Calculated properties

- ZnCdTe2 [P-4m2]: DFT (PBEsol) (remark: doubtful) one-third of the trace of the high-frequency dielectric tensor 9.460, average κ_L at 300 K 6.271 W/m-K, phonon thermal conductivity perpendicular to the c-axis at 300 K 6.540 W/m-K, κ_L,c(300 K) 5.733 W/m-K, isotropic average of the lattice thermal conductivity tensor at 300 K in the absence of isotopic disorder 6.422 W/m-K, orientationally averaged refractive index in the long-wavelength limit 3.076; vs experimental value: Cd0.5Zn0.5Te (alloy, F-43m): thermal conductivity 2.473 W/(m K) (295 K, photopyroelectric diffusivity and effusivity)